DFT results

optB88-vdW run on monoclinic AlAs3BGa [Cm], tin-for-arsenic substitution (site 1 of 3), 1 in every 18 substituted finished: calculated widest gap in the density of states around E_F = 0.234 eV, calculated energy gap between occupied and unoccupied states = 0.000 eV
DFT-HSE06 run on tetragonal Cd2HgMgS4 [I-42m], silver-for-magnesium substitution, 1 in every 4 substituted (remark: doubtful: differences from other cells or methods may come from unequal k-meshes, smearings or other settings) finished: calculated widest gap in the density of states around E_F = 1.410 eV, net magnetic moment of the simulation cell (spin only) = 1 μB, largest local magnetic moment (spin contribution) = 0.159 μB
TASK run on rhombohedral Sr4Te3 [R-3m], neutral tellurium self-interstitial, 28-site supercell finished: calculated widest gap in the density of states around E_F = 1.361 eV, calculated energy gap between occupied and unoccupied states = 0.368 eV
vdW-DF2 run on Li2CoSnS4 [Pc], Bi substituting for Co, 1 in 4 finished: calculated widest gap in the density of states around E_F = 0.523 eV, calculated energy gap between occupied and unoccupied states = 0.140 eV; vs measured: undoped Li2CoSnS4 (monoclinic, Pc): band gap 2.42 eV
DFT-HSE06 run on LiNbO3-type zinc metagermanate [R3c], rhodium-for-zinc substitution, 1 in every 8 substituted finished: calculated widest gap in the density of states around E_F = 2.366 eV, calculated energy gap between occupied and unoccupied states = 0.000 eV
DFT-HSE06 run on trigonal Ba3Nb2O9Sr [P-3m1], rhenium-for-niobium substitution, x_Re = 16.7% finished: calculated widest gap in the density of states around E_F = 2.046 eV, calculated energy gap between occupied and unoccupied states = 1.425 eV, net magnetic moment of the simulation cell (spin only) = 2 μB, largest local magnetic moment (spin contribution) = 1.580 μB
PBE0 run on rhombohedral Cs3SbTe3 [R3m], zinc-for-antimony substitution, 1 in every 4 substituted finished: calculated widest gap in the density of states around E_F = 1.805 eV, net magnetic moment of the simulation cell (spin only) = 1 μB, largest local magnetic moment (spin contribution) = 0.171 μB
DFT-HSE06 run on RbTlBr3 [R-3] finished: calculated widest gap in the density of states around E_F = 1.766 eV, calculated energy gap between occupied and unoccupied states = 1.630 eV
DFT-HSE06 run on rutile germania, tungsten-for-germanium substitution, 1 in every 16 substituted finished: calculated widest gap in the density of states around E_F = 1.747 eV, calculated energy gap between occupied and unoccupied states = 0.889 eV, net magnetic moment of the simulation cell (spin only) = 2 μB, largest local magnetic moment (spin contribution) = 1.062 μB; vs measured: undoped GeO2 (rutile, P42/mnm): band gap 4.68 eV (10 K, optical absorption)
evGW0@r2SCAN run on orthorhombic AsGa6P4Sb [C222], neutral arsenic-on-gallium antisite (next to 4 P), 48-site supercell finished: calculated widest gap in the density of states around E_F = 0.763 eV, calculated energy gap between occupied and unoccupied states = 0.763 eV
DFT-HSE06 run on wurtzite magnesium telluride, chromium-for-magnesium substitution, 1 in every 18 substituted finished: calculated widest gap in the density of states around E_F = 1.664 eV, calculated energy gap between occupied and unoccupied states = 1.664 eV, net magnetic moment of the simulation cell (spin only) = 4 μB, largest local magnetic moment (spin contribution) = 3.787 μB; vs measured: undoped MgTe (β, wurtzite, P63mc): band gap 3.49 eV (direct)
v2-sregTM run on tetragonal CrK3O8 [I-42m] finished: calculated widest gap in the density of states around E_F = 1.983 eV, calculated energy gap between occupied and unoccupied states = 1.983 eV
B3LYP run on tetragonal AgGaHg2Te4 [I-42m] finished: calculated widest gap in the density of states around E_F = 0.711 eV, calculated energy gap between occupied and unoccupied states = 0.711 eV
r2SCAN+rVV10 run on ilmenite-type zinc metasilicate, germanium-for-silicon substitution, 1 in every 8 substituted finished: calculated widest gap in the density of states around E_F = 4.534 eV, calculated energy gap between occupied and unoccupied states = 4.534 eV
SCAN0 run on BeY3CrS7 [P63], neutral S interstitial, 24-atom cell (remark: not the ground state) finished: calculated widest gap in the density of states around E_F = 2.435 eV, calculated energy gap between occupied and unoccupied states = 2.435 eV, net magnetic moment of the simulation cell (spin only) = 6 μB, largest local magnetic moment (spin contribution) = 3.033 μB
HISS run on fergusonite yttrium tantalate [C2/c], palladium-for-tantalum substitution, 1 in every 4 substituted finished: calculated widest gap in the density of states around E_F = 2.026 eV, calculated energy gap between occupied and unoccupied states = 1.471 eV, net magnetic moment of the simulation cell (spin only) = 1 μB, largest local magnetic moment (spin contribution) = 0.300 μB; vs measured: undoped YTaO4 (C2/c): band gap 5.0 eV (transmittance)
AM05 run on orthorhombic AlMgNO [Pca21], gallium-for-aluminum substitution, x_Ga = 25% finished: calculated widest gap in the density of states around E_F = 2.824 eV, calculated energy gap between occupied and unoccupied states = 2.824 eV
DFT-HSE06 run on chalcopyrite copper gallium sulfide, germanium-for-gallium substitution, 1 in every 8 substituted (remark: doubtful) finished: calculated widest gap in the density of states around E_F = 0.730 eV, net magnetic moment of the simulation cell (spin only) = 0.500 μB, largest local magnetic moment (spin contribution) = 0.089 μB; vs measured: undoped CuGaS2 (I-42d): band gap 2.4 eV
DFT-HSE06 run on rhombohedral BiCrF6 [R-3], neutral fluorine vacancy, 32-site supercell finished: calculated widest gap in the density of states around E_F = 2.505 eV, calculated energy gap between occupied and unoccupied states = 2.505 eV, net magnetic moment of the simulation cell (spin only) = 13 μB, largest local magnetic moment (spin contribution) = 3.634 μB
GW (G0W0 from r2SCAN) run on monoclinic O5SnW [C2], indium-for-tin substitution, 1 in every 4 substituted finished: calculated widest gap in the density of states around E_F = 2.069 eV, calculated energy gap between occupied and unoccupied states = 1.696 eV
r2SCAN+SOC run on monoclinic BiK2S4Y [P2/m], cadmium-for-bismuth substitution, 1 in every 4 substituted finished: calculated widest gap in the density of states around E_F = 2.249 eV, calculated energy gap between occupied and unoccupied states = 0.000 eV
DFT (LDA) run on triclinic Cs3F6Y [P-1] finished: calculated widest gap in the density of states around E_F = 5.957 eV, calculated energy gap between occupied and unoccupied states = 5.957 eV
GW (G0W0 from r2SCAN) run on monoclinic AgBiSe3Sr [P21/m], antimony-for-bismuth substitution, 1 in every 4 substituted finished: calculated widest gap in the density of states around E_F = 1.449 eV, calculated energy gap between occupied and unoccupied states = 1.449 eV
r2SCAN+rVV10 run on trigonal HfS4Se4Zr3 [P3] finished: calculated widest gap in the density of states around E_F = 0.892 eV, calculated energy gap between occupied and unoccupied states = 0.892 eV
HSE06+D3 run on triclinic F2O3Te2 [P-1] finished: calculated widest gap in the density of states around E_F = 4.816 eV, calculated energy gap between occupied and unoccupied states = 4.816 eV
DD-r2SCANH run on monoclinic In5RbS8 [C2/m] finished: calculated widest gap in the density of states around E_F = 2.705 eV, calculated energy gap between occupied and unoccupied states = 2.705 eV
r2SCANh run on trigonal H2S2Sr [P-3m1] finished: calculated widest gap in the density of states around E_F = 4.455 eV, calculated energy gap between occupied and unoccupied states = 4.455 eV
DFT-PBEsol run on rhombohedral CaMn2O6Sn [R3] (remark: doubtful) finished: calculated widest gap in the density of states around E_F = 0.547 eV
r2SCAN+D3(BJ) run on NaO [P63/mmc], neutral Na vacancy (site 2 of 2), 32-atom cell finished: calculated widest gap in the density of states around E_F = 2.413 eV, calculated energy gap between occupied and unoccupied states = 0.000 eV
DD-RSH-CAM run on alpha-germanium nitride finished: calculated widest gap in the density of states around E_F = 4.686 eV, calculated energy gap between occupied and unoccupied states = 4.686 eV
DFT-HSE06 run on fluorite calcium fluoride finished: calculated widest gap in the density of states around E_F = 9.351 eV, calculated energy gap between occupied and unoccupied states = 9.351 eV; vs measured: band gap 12.2 eV (fluorite, low temperature)
DFT-HSE06 run on rock-salt cadmium sulphide [Fm-3m], lutetium-for-cadmium substitution, x_Lu = 6.25% finished: calculated widest gap in the density of states around E_F = 1.210 eV, calculated energy gap between occupied and unoccupied states = 0.000 eV; vs measured: undoped CdS (wurtzite, zincblende): band gap 2.42 eV (300 K, direct)